Calculated properties

Formula; Space group; Case; lab value; Functional; Remark; Result
CuAl2Se3Br; Cm; -; -; PBEsol; -; cell volume per atom 23.9 A^3/atom
BaY; #164; -; -; PBEsol; -; E_f 0.15 eV per atom
anatase HfO₂; -; at 6 GPa; HfO2 (P21/c) at ambient pressure: highest zone-centre phonon = 773 cm⁻¹ (Raman scattering); optB88-vdW; without LO-TO splitting; highest phonon wavenumber at q = 0 (without LO–TO splitting) 680 cm⁻¹
Cu₂HgIn₂S₅; #8; -; -; r²SCAN; -; E_f -0.57 eV per atom
LiY₂AuO₂Te₂; #115; +0.8% uniaxial strain along [100]; -; GW (G₀W₀@HSE06); -; theoretical direct band gap 2.364 eV
Cs2K3NaH4F2; C2; +0.5% biaxial strain in the (001) plane; -; r²SCAN; -; "lowest q = 0 optical phonon frequency ν_opt (minus sign if imaginary) -42.01 cm⁻¹; average electronic part of the relative permittivity 2.472; long-wavelength refractive index n_∞ averaged over polarisation directions 1.572"
NaSbTe₂; #160; -; -; PET-OMat-S (machine-learned potential); -; bulk modulus B 30 GPa
SrAg2Se2; P-3m1; -; -; revTPSS; -; CBM effective mass 0.10 m_0
InAlSb₂; #156; -; -; LDA; -; cell volume per atom 30.8 A^3/atom
CuAuCdGeTe₄; #82; on the lattice of CuAuCdSiTe4; -; PBEsol; without LO-TO splitting; highest phonon wavenumber at q = 0 (without LO–TO splitting) 220 cm⁻¹
Mn2BiSe; C2/m; -; -; r²SCAN; -; "electronic DOS in a window of about ±0.4 eV centered on the Fermi energy 0.255 states/eV per atom; degree of spin polarisation around E_F 24.75 %; ω_max(Γ) of the simulation cell 188.4 cm⁻¹; largest local spin magnetic moment μ_spin 4.452 μB"
In₅GaSe₆; #8; -; -; r2SCAN+D3(BJ); -; "average bond length from Ga to its 4 closest atoms 2.519 angstrom; average bond length from In to its 4 closest atoms 2.674 angstrom"
rock-salt CaO; Fm-3m; +1.8% shear strain between [110] and [001]; -; r2SCAN+D4; -; "E_strain 1.104 meV per atom; tangential stress 1.436 GPa"
YRhC2; Amm2; +2% uniaxial strain along [010]; -; PBEsol; without LO-TO splitting; highest phonon wavenumber at q = 0 (without LO–TO splitting) 1383 cm⁻¹
InGa₂Ge; #123; -; -; r²SCAN; doubtful; "electronic DOS in a window of about ±0.2 eV centered on the Fermi energy 0.362 states/eV per atom; Fermi-surface average of v_F 12.43 10⁵ m/s"
Sb₂Se₂Te; #166; -2% uniaxial strain along [11-20]; unstrained Sb2Se2Te (tetradymite type, R-3m): a = 4.105 Å; r2SCAN+D3(BJ); -; "unit cell dimension a 4.109 angstrom; length of lattice vector c 29.72 angstrom; mass per unit volume 6.146 g/cm^3; ⟨d_NN⟩ 2.858 angstrom; d_min(Sb–first shell) 2.790 angstrom; maximum first-shell bond length around antimony 3.138 angstrom"
WNi₂Al; #194; -; -; r²SCAN; -; "mass per unit volume 10.66 g/cm^3; ⟨d_NN⟩ 2.422 angstrom; unit cell dimension a 3.975 angstrom; length of lattice vector c 7.473 angstrom; mean distance d_avg of the 8 nearest atoms from the W site 2.577 angstrom"
NaLiRb2S2; C2; -; -; HSE06; doubtful: it includes the strain energy of another functional's geometry; E_f -1.02 eV per atom
Ga3B4P7; R3m; -; -; r²SCAN; -; "lowest q = 0 optical phonon frequency ν_opt (minus sign if imaginary) 63.39 cm⁻¹; orientation-averaged phonon thermal conductivity at room temperature 46.30 W/m-K; κ_ph(300 K) perpendicular to the c axis 54.96 W/m-K; average lattice thermal conductivity of the isotopically pure crystal at room temperature 49.22 W/m-K"
Ta₆C₅; #12; -; -; HSE06; -; E_f -0.79 eV per atom
HfRhPt; #194; -; -; r²SCAN; -; product of resistivity and electron mean free path along the c direction 10.37 10⁻¹⁶ Ω m²
ScZr₂N₃; #164; -; -; HISS+SOC; -; cell volume per atom 11.6 A^3/atom
ScNbRh₄; #216; -; -; PBEsol; without LO-TO splitting; highest phonon wavenumber at q = 0 (without LO–TO splitting) 337 cm⁻¹
Ca₂Mg₃InZn₄; #21; -; -; r2SCAN+rVV10; doubtful: it includes the strain energy of another functional's geometry; E_mix (ref. CaMg₂Zn₂ and CaIn₂Zn₂, both I4/mmm) -16.94 meV per atom